Simulation summary

G0W0 with spin-orbit coupling run on tetragonal Cd₄ZnS₅ in I4̄, tetragonal finished: calculated band gap = 2.47 eV
r²SCAN+rVV10 run on rhombohedral Na₂Cd₃Cl₈ in R3̄m, rhombohedral finished: density = 3.37 g/cm³, energy above competing phases = 9 meV/atom, cohesive energy = 2.93 eV/atom
r²SCAN run on T2-phase Ta₅GeB₂ finished: elongation of the equilibrium shape = 1, flatness of the equilibrium shape = 1.1, share of the equilibrium shape on its main form of face = 33.4 %, mean surface energy of the equilibrium shape = 3.00 J/m², formation energy of a 5 nm particle = -0.332 eV per atom, sphericity of the equilibrium shape = 0.98
r²SCAN+rVV10 run on orthorhombic SrO₂ in Pnma, orthorhombic finished: volume = 14.8 Å³/atom [expt.: SrO2 (I4/mmm): volume = 13.76 Å³/atom (diffraction)]
r²SCAN run on orthorhombic V₂Cr₂C₃ in Cmcm, orthorhombic finished: bulk modulus = 236 GPa
r²SCAN+rVV10 run on monoclinic Rb₂Al₂Sb₃ in C2/m, monoclinic (remark: metallic, and in good metals electrons carry most of the heat) finished: Debye mean of the sound speeds = 1.92 km/s, highest sound speed in any direction = 3.97 km/s, lowest sound speed in any direction = 1.11 km/s, acoustic impedance of a polycrystal = 13.3 MRayl, least lattice thermal conductivity at 300 K by Cahill's model = 0.35 W/(m K)
r²SCAN+rVV10 run on LuIn in Pm-3m finished: formation energy = -0.49 eV/atom
r²SCAN run on SmFe4Co in P-6m2, (30-31) surface finished: surface energy = 2.01 J/m2
r²SCAN run on MgTeO4 in P2/c finished: depth of the self-trapped hole's level = 1.85 eV, hole self-trapping energy = 0.699 eV
r²SCAN+rVV10 run on tetragonal Cs₂ZnF₄ in I4/mmm, tetragonal finished: density = 5.27 g/cm³, energy above competing phases = -8 meV/atom, cohesive energy = 3.87 eV/atom
r²SCAN run on tetragonal GeO₂ finished: formation energy = -1.82 eV/atom [expt.: formation enthalpy = -2.0045 eV/atom (crII, 298.15 K)]
r²SCAN+rVV10 run on monoclinic PtIn₃₁Te₁₆Se₃₂ in Cm, monoclinic finished: volume = 33.7 Å³/atom
r²SCAN run on hexagonal V₄AlSnC₂(0001) surface in P6̄m2, hexagonal finished: adsorption energy of H by r2SCAN = -0.98 eV, adsorption energy of CO by r2SCAN = -2.20 eV, adsorption energy of H less that of CO by r2SCAN = 1.22 eV
r²SCAN run on triclinic AgTi₈O₁₂(SO₄)₇ in P1, triclinic finished: shear modulus = 35 GPa, Young's modulus = 87 GPa
r²SCAN run on orthorhombic Sr₃Al₂N₄ in Pnna, orthorhombic finished: shear modulus = 49 GPa, Young's modulus = 126 GPa
HSE06 run on orthorhombic SrSnO₂ in Pmmn, orthorhombic finished: calculated least direct gap = 1.89 eV, calculated band gap with spin-orbit coupling = 1.79 eV
r²SCAN run on hexagonal CaPd₃Cu₂ in P6/mmm, hexagonal, face: (0 0 1) finished: mean surface energy of the equilibrium shape = 1.41 J/m², share of the equilibrium shape on its main form of face = 28 %, flatness of the equilibrium shape = 1, elongation of the equilibrium shape = 1.13, sphericity of the equilibrium shape = 0.98, formation energy of a 5 nm particle = -0.190 eV per atom
HSE06 run on rhombohedral In₂Ge₂Te in R3̄m, rhombohedral finished: calculated band gap = 0.00 eV
HSE06 run on tetragonal SrCuF₄ in I4/mcm, tetragonal finished: electronic permittivity = 2.22, lowest optical vibration at Γ = 84 cm⁻¹, highest vibration at Γ, with the longitudinal shift = 546 cm⁻¹
HSE06 run on monoclinic La₁₆GeSi₂₃O₇₂ in Cm, monoclinic finished: calculated band gap = 6.08 eV
r²SCANh run on triclinic Y₁₇Bi₆AlO₃₆ in P1, triclinic finished: calculated band gap = 3.63 eV
r²SCAN run on ZrGe2 in Cmcm finished: bulk modulus = 117 GPa
r²SCAN run on TcMn4Ge3 in P-31m finished: largest atomic moment = 3.57 μB, magnetisation = 1.39 T, size of the spin polarisation at Fermi level = 7 %, lead of parallel spins over the best other order = 13 meV per magnetic atom
r²SCAN run on orthorhombic MgCdSe₂ in Pna2₁, orthorhombic finished: bulk modulus = 50 GPa